Simulation summary

[DFT (PBE)] GeSe, sheet (remark: doubtful): EA = 3.31 eV
[DFT (PBE)] InAl2PAs2 in Imm2, under biaxial strain of +2.4% in the (010) plane, other dimensions fixed: strain energy Es = 13.00 meV/atom, mean in-plane normal stress in the tension-positive convention = 3.401 GPa
[SevenNet-l3i5 (machine-learned potential)] PbFCl-type SrFCl: average volume per atom = 20.4 Å³ per atom; vs lab value: volume = 19.74 Å³/atom (diffraction)
[DFT (PBE)] LaB6 in Pm-3m, +3% shear strain between [110] and [001]: mean distance to the closest neighbouring atom = 1.852 Å, minimum first-shell coordination distance d_min of B = 1.660 Å, d_max from B to its first coordination shell = 1.767 Å
[r2SCAN meta-GGA] PbZrO3 in I4/m, on the lattice of PbTiO3: calculated direct band gap = 2.280 eV
[DFT (PBEsol)] intermetallic Fe3CoNi8 in Pmmm, (001) in-plane biaxial strain of -3.6%: average volume per atom = 10.2 Å³ per atom
[DFT (PBE)] copper indium gallium oxide Cu2InGaO4 in Pmma, uniaxial strain ε = +3% along [001]: calculated direct band gap = 0.414 eV
[DFT (PBE)] PbBr2, sheet: calculated electronic band gap = 2.75 eV
[vdW-DF-C09] GeSi2N4 in P21/m, at 15 GPa: electron effective mass m* = 0.48 m₀
[DFT (PBEsol)] Al2InGaO6 in R3, at 4 GPa: ΔV/V0 = -1.825 %
[PET-OMat-S (machine-learned potential)] intermetallic ThAu2 in P6/mmm: enthalpy of formation = -0.74 eV/atom
[DFT (PBEsol)] Li6S2HI in C2, -3% biaxial strain in the (001) plane: average volume per atom = 17.6 Å³ per atom